With r²SCAN+rVV10, we obtain for La2Zr2O7 (Fd-3m) a K0 of 173 GPa. When it is measured, the bulk modulus is 168 GPa (powder, synchrotron XRD in a diamond anvil cell).

With vdW-DF-cx, we obtain for O₇V₄ (#2) a total magnetic moment per atom of 0.55 μ_B/atom.

With PBEsol, we obtain for ZrCl3 (P63/mcm) an average volume per atom of 29.4 Å3/atom. Experiment gives ZrCl3 (C2/m) a volume of 40.84 Å³/atom (diffraction).

With r²SCANh, we obtain for IrSe₂ (#62) a computed lowest direct bandgap of 1.13 eV.

With optB88-vdW, we obtain for Ba5Nb4O15 (P-3m1) an average volume per atom of 14.5 Å3/atom. Experiment gives Ba5Nb4O15 (P-3m1) a volume of 14.28 Å³/atom (298 K, diffraction).

With vdW-DF2, we obtain for B2 AlIr an average volume per atom of 14.5 Å3/atom.

Calculations on ClOV (#59) with revPBE+D3 yield a lattice constant a of 3.268 Å, a cell length b of 3.725 Å and a cell parameter along the c axis of 7.766 Å. Measurements on it find a = 3.77, b = 3.297, c = 7.907 Å (orthorhombic Pmmn, paramagnetic, 150 K, neutron powder diffraction, on the paper's own axes).

With r²SCAN+D4, we obtain for monoclinic double perovskite InNbO₆Sr₂ an E_f of -2.94 eV per atom.